CsTmZnTe₃ (space group Cmcm, No. 63) by r²SCAN0 → lattice constant a 4.376 Å, lattice constant b 17.062 Å, lattice constant c 11.576 Å [experiment: a = 4.347, b = 16.712, c = 11.516 Å (153 K, diffraction, on the paper's own axes)]
AsSeI (space group P2₁/c, No. 14), at the r2SCAN+rVV10 geometry by an optimally tuned hybrid with spin-orbit coupling → computed band gap 2.3 eV
Ni₃S₄ (space group Fd-3m, No. 227) by PBEsol → lattice constant a 9.307 Å [experiment: a = 9.489 Å (spinel)]
pyrophanite (MnTiO₃) by PBE0 → lattice constant a 5.121 Å, lattice constant c 14.294 Å [experiment: a = 5.14, c = 14.36 Å (E2_2 (ilmenite type))]
C15 ZrCr₂ (space group Fd-3m, No. 227) by r²SCAN+rVV10 → spin moment of Cr 2.40 μB
perovskite LaRhO₃ by BLYP → lattice constant a 5.927 Å, lattice constant b 8.031 Å, lattice constant c 5.610 Å [experiment: a = 3.94 Å (perovskite, only a listed, on the paper's own axes)]
chalcopyrite LiGaTe₂ (space group I-42d, No. 122) by HSE06, corrected for spin-orbit coupling → energy of formation -0.7 eV per atom
ScF3 (space group Pm-3m) by B3LYP (remark: of the electrons alone, at long wavelengths) → refractive index 1.42, birefringence 0.000 [experiment: refractive index = 1.401 (at 589 nm)]